DFT results

ScVTe2O8 (P21/c) by r²SCAN+rVV10 -> ΔHf -2.16 eV/atom
Pd3Ag4 (Immm) by r2SCAN -> ΔHf -0.07 eV/atom
silver zinc indium telluride (AgZnInTe3) (I-42d) by r2SCAN -> ΔHf -0.43 eV/atom
BaAlBO4 (Cm) by r2SCAN -> ΔHf -3.09 eV/atom
Tl2Sb3Te6 (R-3m) by r²SCAN+rVV10 -> ΔHf -0.19 eV/atom
Cu-Au compound Cu3Au13 (Amm2) by r2SCAN -> ΔHf -0.01 eV/atom
chalcopyrite TlCuS2 by r2SCAN -> ΔHf -0.32 eV/atom; vs expt.: formation enthalpy = -98.61 kJ/mol, or -0.2555 eV/atom (298 K, EMF with liquid electrolyte)
BaZnOS (Cmcm) by r2SCAN -> ΔHf -2.05 eV/atom
Tm5Ni2Pd (I4/mcm) by r2SCAN -> ΔHf -0.50 eV/atom
hafnium boride (Hf2B3) (Cmcm) by r2SCAN -> ΔHf -0.96 eV/atom
α-MnMoO4 by r2SCAN -> ΔHf -2.14 eV/atom; vs expt.: formation enthalpy = -284.8 kcal/mol (298 K, solution calorimetry)
chalcopyrite BeGeP2 by HSE06 -> ΔHf -0.35 eV/atom
lithium tin selenide (Li4SnSe4) (Pnma) by r²SCAN+rVV10 -> ΔHf -1.11 eV/atom
Sc6TeO12 (R-3) by HSE06 -> ΔHf -3.20 eV/atom
Mg5SbI4 (I4/m) by r²SCAN+rVV10 -> ΔHf -0.48 eV/atom
CdSiN2 (Pna21) by r²SCAN+D4 -> ΔHf -0.79 eV/atom
erbium gallium sulfide (Er3GaS6) (Cmc21) by r2SCAN -> ΔHf -2.01 eV/atom
bismuth ruthenium oxide (BiRuO4) (P21/c) by r2SCAN -> ΔHf -1.20 eV/atom
Nb4H3Se2S6 (P63/mmc) by LDA -> ΔHf -1.00 eV/atom
indium aluminum oxide (In3Al5O12) (Ia-3d) by HSE06 -> ΔHf -2.52 eV/atom
Mg2Cd2TeSe3 (C2) by r²SCAN+rVV10 -> ΔHf -1.00 eV/atom
magnesium nickel tantalum oxide (Mg2NiTa2O8) (C2/m) by r2SCAN -> ΔHf -2.75 eV/atom
BaAu2SiSe4 (I222) by HSE06 -> ΔHf -0.86 eV/atom
BeAl2S4 (I-4) by HSE06 -> ΔHf -1.20 eV/atom